Measurements on unstrained InN (P63mc) find a volume of 15.39 Å³/atom (diffraction). With AM05, we obtain for InN (F-43m) (biaxially strained by +1.6% in the (001) plane) a volume of 16.1 Å3/atom.
Calculations on Ba2PoTe (P4/mmm) with PBEsol0 yield a volume of 43.1 Å3/atom.
Calculations on SrVP2O8 (C2/m) with HSE yield a volume of 12.8 Å3/atom.
With r²SCAN, we obtain for RbCuSeTe2 (C2/c) a volume of 30.3 Å3/atom.
With SCAN+rVV10, we obtain for ScGaAu2O6 (P2/m) a volume of 12.1 Å3/atom.
With HISS, we obtain for HfMoGe (Pnma) (biaxially strained by +1.5% in the (100) plane) a volume of 17.1 Å3/atom.
Calculations on Zr4PtZn (Cmmm) with BLYP yield a volume of 21.1 Å3/atom.
With HISS, we obtain for Na2ZnSnSeTe3 (Cm) a volume of 33.8 Å3/atom.
Calculations on CaScAu2Ga2 (P-3m1) with r²SCAN yield a volume of 20.1 Å3/atom.
Calculations on Mn2InSn (P4/mmm) with GGA-PBEsol (remark: not the ground state) yield a volume of 16.7 Å3/atom.
With r²SCAN, we obtain for YbHgSn (P6_3mc) (biaxially strained by +1% in the (0001) plane) a volume of 26.0 Å3/atom.
Calculations on ordered Ga2Te2.5Se0.5 (Cm) with rVV10 yield a volume of 31.5 Å3/atom.